Task: estimate the MACE-MPA-0 (machine-learned potential) result for AcCuTeO$_{6}$ in P312, no. 149 (remark: without LO-TO splitting).
Answer: top optical phonon 646 cm⁻¹

Q: What does TASK give for InGaAlN$_{3}$ in P3m1, no. 156 (+2% [0001] uniaxial strain)?
A: The calculated band gap is 1.56 eV.

Task: estimate the rVV10 result for InAlSe$_{2}$Te in Cm, no. 8 (under biaxial strain of +0.8% in the (001) plane).
Answer: volume 27.5 Å³ per atom

Q: What does rVV10 give for P$_{2}$O in Pnma, no. 62?
A: The volume is 16.0 Å³ per atom.

Task: estimate the HSE06 hybrid DFT result for Ni$_{4}$LiSb in C2/m, no. 12.
Answer: shear modulus (Hill average) 50.77 GPa, Young's modulus (Hill average) 136.6 GPa, Poisson's ratio (Hill average) 0.345, longitudinal speed of sound in a polycrystal 5.065 km/s, transverse speed of sound in a polycrystal 2.462 km/s and elastic Debye temperature 359.6 K

Task: estimate the SOGGA result for strontium trisulfide in Aea2, no. 41 (lattice parameters set to BaS$_{3}$ values) (remark: without LO-TO splitting).
Answer: top optical phonon 471 cm⁻¹

Q: What does r²SCAN+rVV10 give for WC-type niobium nitride in P$\bar{6}$m2, no. 187?
A: The density of states within about 0.2 eV of the Fermi level is 0.090 states/eV per atom.

Q: What does LDA+SOC give for Co$_{2}$Pt$_{2}$Al in C2/m, no. 12?
A: The density of states within about 0.2 eV of the Fermi level is 1.012 states/eV per atom, the largest spin moment on one atom is 1.331 μB and the largest orbital moment on one atom, in size is 0.050 μB.

Task: estimate the r²SCANh result for BeZnS$_{2}$ in Pmn2$_{1}$, no. 31.
Answer: calculated smallest direct gap 3.935 eV

Q: What does AM05 give for AgInSb in Ima2, no. 46 (remark: doubtful: it includes the strain energy of another functional's geometry)?
A: The energy of formation is 0.02 eV per atom.

Q: What does DFT (PBEsol) give for AuSiAs in R3m, no. 160?
A: The hole mass (harmonic mean over directions) is 0.249 m_e, the shear modulus (Hill average) is 31.53 GPa, the Young's modulus (Hill average) is 82.47 GPa, the elastic constant C11 is 103.0 GPa and the elastic constant C12 is 23.70 GPa.

Task: estimate the DFT (PBEsol) result for Co$_{3}$PtN in Pm$\bar{3}$m, no. 221.
Answer: lowest optical phonon at the zone centre (negative if imaginary) 110.7 cm⁻¹

In the lab, RbAuO2 (Cmcm) shows a volume of 20.89 Å³/atom (diffraction).
Task: estimate the HSE06 hybrid DFT result for RbAuO2 in C2/m.
Answer: volume 18.8 Å³ per atom

Q: What does PET-OMat-S (machine-learned potential) give for Ga$_{3}$AlPSb$_{3}$ in Cm, no. 8 (+2% biaxial (010) strain at constant perpendicular cell length) (remark: without LO-TO splitting)?
A: The top optical phonon is 347 cm⁻¹.

Q: What does TM give for MgMnCo$_{2}$ in P4/mmm, no. 123?
A: The energy of formation is 0.06 eV per atom.

Task: estimate the PET-OMAD-S (machine-learned potential) result for K2HfWO6 in Fm-3m.
Answer: volume 12.8 Å³ per atom

Task: estimate the HSE06 hybrid DFT result for CsK$_{2}$AsO$_{4}$ in I$\bar{4}$2m, no. 121 (under an applied pressure of 2.5 GPa).
Answer: calculated smallest direct gap 5.586 eV

Q: What does DFT (PBEsol) give for BaIn$_{2}$S$_{2}$Se$_{2}$ in Cccm, no. 66?
A: The hole mass (harmonic mean over directions) is 0.631 m_e, the shear modulus (Hill average) is 16.63 GPa, the Young's modulus (Hill average) is 42.24 GPa, the Poisson's ratio (Hill average) is 0.270 and the longitudinal speed of sound in a polycrystal is 3.311 km/s.

Task: estimate the revPBE0 result for ordered Sn$_{0.5}$Si$_{0.5}$S$_{2}$ in I$\bar{4}$, no. 82.
Answer: calculated band gap 4.20 eV

Q: What does r2SCAN meta-GGA give for Bi$_{2}$SO$_{6}$ in Ccce, no. 68?
A: The volume is 13.3 Å³ per atom.

Q: What does HSE12s give for TaCuGaAl in Pmmm, no. 47?
A: The volume is 14.7 Å³ per atom.

Q: What does LAK give for SnZn$_{3}$Se$_{2}$Te$_{2}$ in Amm2, no. 38?
A: The mean electron mass is 0.31 electron masses.

Q: What does r2SCAN meta-GGA give for Y$_{2}$VPO$_{8}$ in I$\bar{4}$m2, no. 119?
A: The mean electron mass is 1.85 electron masses.

Task: estimate the MS2 result for Li$_{5}$Se in P$\bar{6}$2m, no. 189 (lattice parameters set to Ag$_{5}$Se values).
Answer: density of states within about 0.2 eV of the Fermi level 0.312 states/eV per atom

Task: estimate the rVV10 result for Ti$_{2}$SSe$_{2}$Te in P3m1, no. 156.
Answer: density of states within about 0.2 eV of the Fermi level 0.408 states/eV per atom

Task: estimate the r2SCAN meta-GGA result for SrBi$_{2}$Se$_{6}$ in P$\bar{3}$1m, no. 162.
Answer: calculated band gap 0.00 eV

Q: What does r2SCAN meta-GGA give for YCuP$_{2}$ in I$\bar{4}$m2, no. 119?
A: The density of states within about 0.2 eV of the Fermi level is 0.213 states/eV per atom, the mean Fermi velocity is 5.047 10⁵ m/s, the Drude plasma energy (mean over directions) is 3.368 eV, the Drude plasma energy (in the basal plane) is 3.469 eV, the Drude plasma energy (along c) is 3.156 eV and the resistivity times mean free path, ρλ (mean over directions) is 27.58 10⁻¹⁶ Ω m².

Task: estimate the r2SCAN meta-GGA result for IrRh$_{7}$ in Fm$\bar{3}$m, no. 225 (remark: without LO-TO splitting).
Answer: top optical phonon 240 cm⁻¹

Q: What does SevenNet-l3i5 (machine-learned potential) give for AgAl3As2Se2 in P-4m2?
A: The volume is 24.6 Å³ per atom.

Q: What does r2SCAN meta-GGA give for Zn$_{3}$HgS$_{2}$Se$_{2}$ in C2, no. 5?
A: The mean distance from Hg to its 4 nearest neighbours is 2.602 Å and the mean distance from Zn to its 4 nearest neighbours is 2.401 Å.

Q: What does r2SCAN meta-GGA give for HfMoTiN$_{3}$ in P$\bar{3}$m1, no. 164?
A: The volume is 10.4 Å³ per atom.

Task: estimate the r2SCAN meta-GGA result for ordered Ga$_{0.2}$Al$_{0.8}$N in I$\bar{4}$, no. 82.
Answer: energy of formation -1.42 eV per atom